Simulation summary

Calculations on the metal with the most spin at an O vacancy (charge +1) in a-InGaZnO$_4$ model prepared by cooling at 3 K/ps with r2SCAN (remark: not checked against measurements; a learned potential made the glass; this method's Ga and In couplings were 30 to 70% too small in two measured radicals; the isotropic part lacks core polarization; such forms are almost never the stable ones; some sites may ionize in a larger cell) yield an isotropic ⁶⁹Ga hyperfine coupling (mean over 19 sites where that is Ga) of 1754 MHz, an isotropic ⁶⁹Ga hyperfine coupling (lowest of 19 sites where that is Ga) of 542 MHz, an isotropic ⁶⁹Ga hyperfine coupling (highest of 19 sites where that is Ga) of 3026 MHz and a scatter (1σ) of the isotropic ⁶⁹Ga hyperfine coupling (over 19 sites where that is Ga) of 666 MHz.
Calculations on the band of the Si-O stretch of OH bonded to Hf and Si (mixed with the motion of the slab's own bonds; one mode per cell) at the reacting site after the step Hf-O-H* + HfCl4 → Hf-O-HfCl3* + HCl (earlier: HfCl4 binds at O-H and loses Cl as HCl, then H2O replaces the grafted group's Cl with OH, releasing HCl (three times)) on α-cristobalite SiO2(101) with 4.9 single silanols per nm² (1.6 nm² cell) with r2SCAN+rVV10 (remark: not checked against measurements; the product may have lower forms; less sure, as it couples to atoms that were held) yield a surface-normal component of the infrared intensity per cell of 8.2 km/mol.
Calculations on a Ga atom (with a share of the trapped electrons; neighbours O at 1.89, 1.91 and 1.91 Å; nearest metal Zn at 2.71 Å; 1.69 Å from the defect) at an O vacancy (charge 0; the missing O was bonded to 1 In, 1 Ga and 2 Zn; nearest metals Ga at 1.7 Å, Zn at 1.9 Å, Zn at 2.0 Å, In at 2.9 Å and Ga at 3.2 Å) in amorphous phase of In-Ga-Zn-O with 4:2:3 cation stoichiometry with HSE06 on r2SCAN geometries (remark: such values missed their lab check; a learned potential made the glass) yield a C_Q (e²qQ/h) of ⁷¹Ga of -13.1 MHz and an electric field gradient asymmetry parameter of 0.78.
With optB88-vdW on rev-vdW-DF2 geometries, we obtain for an ordered monolayer of the phosphonic acid C18H39O3P (R-PO(OH)2 → RPO3* + H2, R = octadecyl) on bare Mo(110) surface (remark: this kind of calculation missed its lab check) a grafting density giving the lowest per-molecule energy (of 3.58, 4.09 and 4.77) of 3.58 molecules/nm².
Calculations on N on O's site next to N on O's site in monoclinic HfO2 [P21/c] (charge -1, spin 1/2, on the O site with 4 Hf at a mean 2.20 Å and the O site with 4 Hf at a mean 2.20 Å, about Ci symmetry, nucleus: O with 3 Hf at 2.04 to 2.15 Å, 2.97 Å from the atom with the most spin, mean of 2 alike) with HSE06 (remark: this charge is never the stable one) yield a principal component of A(¹⁷O) with the smallest absolute value of -0.17 MHz, a ¹⁷O HFC principal value A$_{ii}$ (second largest in magnitude) of -0.26 MHz, a largest-magnitude principal value of the ¹⁷O hyperfine tensor of -6.55 MHz and a core-polarization contribution to the ¹⁷O isotropic hyperfine coupling constant of 1.62 MHz.
Calculations on Co in an interstitial position ($\mathrm{Co_{i}}$) in N$_2$TaTi [I4$_1$/amd] (ordered alloy) with RPBE on r2SCAN geometries (remark: not checked against measurements) yield a solution energy of Co relative to bulk Co of 5.35 eV.
Calculations on bis(ethylcyclopentadienyl)ruthenium adsorbed on a full inhibitor layer of 1-octanethiol (bound by OctSH → C8H17S* + ½ H2; 6.1 per nm²) on clean Cu(111) surface (10 Pa gas pressure, 1.48 nm² cell) with transition-state theory on optB88-vdW//r2SCAN+rVV10 (remark: not checked against measurements; with estimated vibrations) yield a log10(θ) at adsorption-desorption equilibrium for the intact molecule, 250 °C, reactions ignored of -8.9.
Calculations on Ca$_4$Ge$_3$Ni$_4$ [Cmcm] (r²SCAN geometry, a < b < c setting) with LAK + Boltzmann transport with a constant mean free path (remark: the same calculation in r2SCAN missed its lab check; so anisotropic that a polycrystal's value can lie far from the mean) yield an initial slope dρ_H/dB of the ordinary Hall resistivity for B ∥ a at 295 K (negative if electron-like) of -27.3 ×10⁻¹⁰ m³/C, an initial slope dρ_H/dB of the ordinary Hall resistivity for B ∥ b at 295 K (negative if electron-like) of 0.238 ×10⁻¹⁰ m³/C, an ordinary part of the weak-field Hall coefficient at 295 K for H//c (R$_H$ < 0 if electron-like) of 6.79 ×10⁻¹⁰ m³/C and an ordinary ⟨R$_H$⟩ (295 K, B → 0, orientation average) of -6.76 ×10⁻¹⁰ m³/C.
Calculations on (ethylcyclopentadienyl)(pyrrolyl)ruthenium adsorbed on a full inhibitor layer of bis(dimethylamino)dimethylsilane (bound by SiMe2(NMe2)2 → SiC6H17N2* + ½ H2; 1.9 per nm²), less one molecule per cell, on bare Ru(0001) (1.57 nm² cell) with transition-state theory on r2SCAN+rVV10 (remark: not checked against measurements; with estimated vibrations) yield an Arrhenius E$_{des}$ for intact molecular desorption at 250 °C of 1.59 eV, a log10 of the attempt frequency for molecular desorption in s⁻¹ at 250 °C of 18.1, a log10 of the first-order rate constant for molecular desorption in s⁻¹ at 150 °C of -0.8, a log10 of the first-order rate constant for molecular desorption in s⁻¹ at 250 °C of 2.8 and a log10 of the first-order rate constant for molecular desorption in s⁻¹ at 350 °C of 5.2.
Calculations on EtI adsorbed on Si(100)-(2×1), with one Cl on each dimer atom (molecular adsorption, coverage 0.85 nm⁻²) with r2SCAN+rVV10 yield a shortest nonbonded distance from I of the adsorbed species to Cl of the substrate surface of 3.78 Å, a largest change in I-C bond length on adsorption of 0.003 Å, a largest C-C bond length change, adsorbed minus free molecule of -0.001 Å and a largest change in C-H bond length on adsorption of 0.001 Å.
Calculations on the gas-phase ligand exchange Al(N(CH3)2)3 + Al(CH3)3 → Al(N(CH3)2)2(CH3) + Al(N(CH3)2)(CH3)2 with PBE0-D3(BJ)//ωB97X-D3(BJ) (remark: not checked against measurements) yield a ΔH$_{rxn}$ at 298 K of -18.5 kJ mol⁻¹.
Calculations on wurtzite AlN with B on 16.7% of the cation sites ((0001) film at 0% biaxial strain, one quasi-random Al40B8N48 cell, uniform polarization reversal through the layered hexagonal structure) with PBEsol (remark: not checked against measurements) yield a ferroelectric switching energy barrier of 351.7 meV per formula unit and an energy difference between the reversed and initial states at fixed dopant positions of 1.2 meV per formula unit.
Calculations on the B-C pair ($\mathrm{B_{Si}}$–$\mathrm{C_{Si}}$) in β-silicon nitride (charge +1, spin 1, about Cs symmetry, nucleus: C with 3 N at 1.37 to 1.39 Å, part of the defect, 2.85 Å from the atom with the most spin) with PBEsol on HSE06 geometries yield an A$_{iso}$(¹³C) of 0.41 MHz, a dipolar ¹³C hyperfine coupling constant T (A∥ = a$_{iso}$ + 2T) of 0.61 MHz and a net spin within the atom's Voronoi cell of 0.005 electrons.
Calculations on the reaction O-[C4H12NSi]* + AlMe3 → O-AlMe2* + [C4H12NSi]Me (AlMe3 = trimethylaluminium) at a full inhibitor layer of bis(dimethylamino)dimethylsilane (bound by SiMe2(NMe2)2 + H* → SiC4H12N* + C2H7N; 1.8 per nm²), less one molecule per cell, on amorphous Al$_2$O$_3$ surface with an OH density of 7.2 nm⁻² (cell footprint 1.11 nm²) with HSE06-D3(BJ)//r2SCAN+rVV10 (remark: not checked against measurements; one patch of a glass that a learned potential made; other bonds change too; the slab has a lower form) yield a reaction energy with the products still adsorbed, referenced to the separated reactants of -1.90 eV and an energy of the separated products relative to the separated reactants of -0.91 eV.
Calculations on Al$_{0.67}$Sc$_{0.33}$N in the NaCl (B1) structure containing 4.17% calcium and 4.17% silicon on the metal sites (cell and ions relaxed to zero stress, single Al$_{28}$Sc$_{16}$Si$_2$Ca$_2$N$_{48}$ SQS cell) with r2SCAN (remark: not checked against measurements) yield an a of 4.253 Å.
Calculations on the gas-phase reaction BMe2(OEt) → BMe(OEt) + Me with r2SCAN-D4//PBE0-D3(BJ) (remark: not checked against measurements) yield a bond strength as the dissociation enthalpy at T = 298 K of 396.3 kJ mol⁻¹.
With PBEsol, we obtain for L12 NbRh$_3$ a lattice constant a of 3.846 Å. When NbRh3 (Pm-3m) is measured, a = 3.857 Å (diffraction).
Calculations on Ni on Zn's site in wurtzite ZnO [P63mc] (charge +1, spin 3/2, about C3v symmetry) with PBEsol on HSE06 geometries yield an integrated spin density summed over all Ni sites of 1.84 electrons, an integrated spin density summed over all O sites of 1.04 electrons and an integrated spin density summed over all Zn sites of 0.12 electrons.